Formula	Symmetry	Case	Functional	Remark	Result	observed
cesium lithium chromium oxide CsLiCrO3	#63	-	r2SCAN	-	maximum local spin moment 1.990 μ_B	-
Tl2VCS	P-6m2	spins ferromagnetic	SCAN	doubtful	maximum local spin moment 1.403 μ_B	-
Rb2K4Cr2O7	P21/c	-	PBE+U	-	maximum local spin moment 1.940 μ_B	-
Cr2I2ClBr3	-	2D sheet	r2SCAN	-	maximum local spin moment 3.092 μ_B	-
MnSb2Se4	#12	FM ordering	optB88-vdW	-	maximum local spin moment 4.198 μ_B	-
MnTe2	Fd-3m	-	HSE06	-	maximum local spin moment 3.913 μ_B	MnTe2 (pyrite, Pa-3): ordered moment 5 μB (for Mn)
potassium cobalt fluoride KCoF3	#123	uniaxial ε_[110] = +1.6%, ε⊥ = 0	PBEsol	-	maximum local spin moment 2.525 μ_B; applied uniaxial stress (σ > 0 for tension) 2.010 GPa	unstrained KCoF3 (P4/mmm): ordered moment 3.33 μB (powder, for Co, neutron diffraction)
europium aluminum antimonide EuAl2Sb4	#62	-	PBE+U	-	maximum local spin moment 6.750 μ_B	-
manganese thallium oxide Mn5Tl3O14	#157	-	r2SCAN	-	maximum local spin moment 2.640 μ_B	-
BaNiSe2	R-3m	-	optB88-vdW	-	maximum local spin moment 1.175 μ_B	-
cadmium manganese telluride CdMnTe2	#156	in the CdZnTe2 lattice	PBEsol	-	maximum local spin moment 4.781 μ_B	-
CsK3V2F12	P-4m2	-	PBE+U	-	maximum local spin moment 0.980 μ_B	-
BaMnP2O8	#164	-	PBE+U	-	maximum local spin moment 3.140 μ_B	-
AgFeGe2O6	#21	-	PBE+U	-	maximum local spin moment 4.240 μ_B	-
double perovskite Sr2CoReO6	-	-	PBE	not the ground state	maximum local spin moment 2.354 μ_B	-
Li3Mn3SbO8	C2/m	+1.2% biaxial strain in the (001) plane	PBEsol	-	maximum local spin moment 4.320 μ_B; strain energy 1.378 meV atom⁻¹; ⟨σ∥⟩ (tension positive) 2.091 GPa	-
lithium zinc iron fluoride Li2ZnFeF7	#46	-	PBE+U	-	maximum local spin moment 4.430 μ_B	-
hexagonal SrMnO3	#194	-	HSE03	not the ground state	maximum local spin moment 2.898 μ_B	SrMnO3 (Pm-3m): ordered moment 2.6 μB (for Mn, 77 K, neutron diffraction)
molybdenum oxide MoO2	#225	-	HSE06	-	maximum local spin moment 1.917 μ_B	-
NiCl2	-	sheet	PBEsol	-	maximum local spin moment 1.441 μ_B	-
lead iron niobium oxide Pb2FeNbO6	#25	ferromagnetic (001) sheets with alternating magnetization	r2SCAN	-	maximum local spin moment 4.066 μ_B	PbFe0.5Nb0.5O3 (alloy, rhombohedral perovskite, R3): ordered moment 2.55 μB (polycrystal, for Fe, 4.2 K, neutron diffraction)
NiN6H12O4	#12	uniaxial strain ε = +3.6% along [010]	rev-vdW-DF2	-	maximum local spin moment 1.449 μ_B; strain energy 0.510 meV atom⁻¹; applied uniaxial stress (σ > 0 for tension) 0.980 GPa	-
indium chromium oxide InCrO3	#161	-2% (10-10) biaxial strain	vdW-DF2	-	maximum local spin moment 2.790 μ_B	InCrO3 (Pnma): ordered moment 2.5 μB (for Cr, at 1.5 K, by neutron diffraction, on a polycrystal)
chromium fluoride Cr2F5	#15	-	rSCAN	-	maximum local spin moment 3.478 μ_B	ordered moment 2.66 μB (for Cr, 2 K, neutron powder diffraction)